## Ti2Ta2NbVC6 (Amm2), neutral C vacancy (site 5 of 6), 24-atom cell, from the pure elements
PET-OMat-S (machine-learned potential) results
formation enthalpy: 0.41 eV

## TaNb2WO8 (Cmm2), (010) surface, 3.5 Å film
r²SCAN results
remark: doubtful: it includes the strain energy of another functional's geometry
E_surf: 1.44 J m⁻²

## CoCu3 (C2/c), (001) surface, 7.0 Å film
GGA-PBE results
electronic density of states near the Fermi level (within about 0.2 eV): 0.838 states/eV per atom
spin polarization near E_F: -63.15 %
maximum spin magnetic moment on a single atom: 1.721 μ_B

## Ta3Nb2 (C2/m), (001) surface, 15.4 Å film
DFT-LDA results
E_surf: 2.70 J m⁻²

## ordered Ba0.5Sr0.5PbO3 (Imm2)
GGA-PBEsol results
remark: doubtful: the cell and its end members may not have kept one structure
mixing enthalpy with respect to Imma BaPbO3 and Imma SrPbO3: 3.533 meV atom⁻¹

## Zn5S3Te2 (C2)
GGA-PBEsol results
electron band mass: 0.12 mₑ

## ordered Al0.75In0.25P0.5Sb0.5 (P1), neutral missing phosphorus atom (V_P) (next to 2 Al and 2 In), supercell of 32 atoms
GGA-PBEsol results
remark: doubtful
net spin magnetisation per cell: 0.262 μ_B
maximum spin magnetic moment on a single atom: 0.040 μ_B

## B2 AlCo (Pm-3m)
MS2 results
remark: doubtful: it includes the strain energy of another functional's geometry
mixing enthalpy (reference states: Al and Co, both in space group Fm-3m): -572.5 meV atom⁻¹

## NiPd2Sb4 (Cm)
SevenNet-0 (machine-learned potential) results
Debye temperature from elastic wave velocities: 109.2 K

## tantalum phosphide TaP (I41md), (110) surface, 4.7 Å thick film
LAK results
remark: doubtful: it includes the strain energy of another functional's geometry
E_surf: 1.91 J m⁻²

## tantalum vanadium nitride TaVN2 (Imm2), (100) surface, 5.8 Å thick film
GGA-PBE results
E_surf: 3.00 J m⁻²

## HfSnS4 (Imma), (110) surface, 7.7 Å film
GGA-PBEsol results
electron affinity: 5.28 eV

## MoTaS3Se (P3m1), selenium-site arsenic (As_Se), on 1 of 4 sublattice sites
PBE+D3(BJ) results
substitutional energy: 1.52 eV

## 1T-HfSe2 (P-3m1), free-standing 2D crystal, 2 monolayers
PBE+D3(BJ) results
mean nearest-neighbour (NN) spacing: 2.669 angstrom
height difference Δz between the highest and lowest atoms: 9.275 angstrom
average spacing between adjacent layers: 6.106 angstrom

## ordered FeGe0.5Si0.5 (100) (P21), 9.1 Å thick film
GGA-PBE results
E_surf: 1.55 J m⁻²

## Ag3Au2Bi (R32)
DFT-LDA results
average volume per atom: 18.1 Å3/atom

## hexagonal diamond (C)
r²SCAN results
average volume per atom: 5.7 Å3/atom
observed: volume = 5.66 Å³/atom (diffraction)

## ordered Ga0.4Al0.6Sb (100) (C2), 19.4 Å thick film
GGA-PBEsol results
calculated E_g: 0.54 eV

## Ni3PtGeSi3 (Pm)
GGA-PBE results
average volume per atom: 13.4 Å3/atom

## silver lithium sulfide AgLiS (Cmcm)
PET-MAD-S 1.6 (machine-learned potential) results
remark: doubtful: it relaxed to a cell whose proportions differ from the given one's by over 8%
enthalpy of formation: -0.75 eV atom⁻¹

## calcium magnesium antimonide CaMg2Sb2 (P-3m1), (10-11) surface, 14.2 Å thick film
GGA-PBE results
IP: 4.96 eV

## Mg2CdZnO4 (R-3m), neutral Cd vacancy, 32-atom cell, from the pure elements
GGA-PBEsol results
formation enthalpy: 4.03 eV

## vanadium manganese boride VMnB2 (Amm2)
GGA-PBEsol results
magnetic moment: 0.33 μB per atom

## Ti2SiGe (Pm)
GGA-PBEsol results
electronic density of states near the Fermi level (within about 0.4 eV): 0.582 states/eV per atom

## Na3AlGeSe (Ima2), (010) surface, 13.8 Å film
GGA-PBEsol results
electron affinity: 2.17 eV

## Ta3Nb3P2N4 (P1)
GGA-PBEsol results
average volume per atom: 12.4 Å3/atom

## lanthanum chromium tungsten oxide La4CrWO12 (Amm2)
GGA-PBEsol results
remark: doubtful
electron band mass: 2.41 mₑ

## Bi5SbTe9 (Cm), free-standing 2D crystal, 1 monolayer
PBE+D3(BJ) results
cleaving energy: 0.44 J m⁻²

## CrFeB8 (P2/m)
MACE-MPA-0 (machine-learned potential) results
enthalpy of formation: -0.25 eV atom⁻¹

## PbSn4Se5 (I4/mmm), (100) surface, 8.6 Å film
GGA-PBE results
mean nearest-neighbour (NN) spacing: 2.819 angstrom
distance between the top and bottom atomic planes of the slab: 6.606 angstrom
minimum interatomic distance: 2.805 angstrom

## rock-salt TiN (110), 9.0 Å thick film
GGA-PBE results
electronic density of states near the Fermi level (within about 0.2 eV): 0.409 states/eV per atom

## ordered GaSe0.5S0.5 (Cm)
PBE+D3 results
calculated E_g (direct): 1.118 eV